DFT results

With PET-OMAD-S (machine-learned potential), we obtain for monoclinic Cd4MgS3SeTe in Pm, #6 a volume per atom of 26.8 Å³ per atom. With PBEsol, we obtain for tetragonal AuK5O2Te in P4/mmm, #123 a static εr of 7.6. With HSE06, we obtain for orthorhombic Cl5CsPb2(100) surface in Immm, #71 (6.5 Å thin film) an IP of 6.76 eV. With r2SCAN, we obtain for trigonal Cu2Pt7 in P-31m, #162 a density of states within about 0.4 eV of the Fermi energy of 1.052 states/eV per atom, an isotropic shear modulus μ (Hill approximation) of 79.43 GPa, a Hill Young's modulus EH of 215.3 GPa, an elastic stiffness c11 of 397.3 GPa, an elastic stiffness c12 of 189.9 GPa and an elastic stiffness c13 of 173.7 GPa. With DD-r²SCANH, we obtain for Ni substituting for Ga in wolframite-type GaTaO4 in P2/c (25% Ni) (remark: doubtful: the run may have ended in a false, metastable or unconverged electronic or spin state) a computed largest energy gap near the Fermi level of 3.651 eV, a computed HOMO-LUMO gap of 0.000 eV, a net spin magnetisation per cell of 1 μ_B and a largest single-site spin moment (m_max) of 1.349 μ_B. In the lab, undoped GaTaO4 (P2/c) shows a band gap of 4.61 eV (powder, diffuse reflectance). Calculations on tetragonal GeTe4Zn2 in I-42m, #121 with PET-OMAD-S (machine-learned potential) yield an elastic stiffness c44 of 26.33 GPa, a Poisson's ratio (Hill) of 0.247, a longitudinal wave velocity of the polycrystalline aggregate of 3.084 km s⁻¹, a S-wave velocity of the polycrystalline material of 1.787 km s⁻¹ and a Debye temperature (elastic) of 190.8 K. Calculations on iridium substituting for zirconium (Ir_Zr) in tetragonal BaO3Zr in I4/mcm, #140 (1 out of 6) with r2SCAN yield a net spin magnetisation per cell of 1 μ_B and a largest single-site spin moment (m_max) of 0.533 μ_B. With r2SCAN, we obtain for hexagonal Pd7Pt2 in P-62m, #189 a volume per atom of 15.2 Å³ per atom.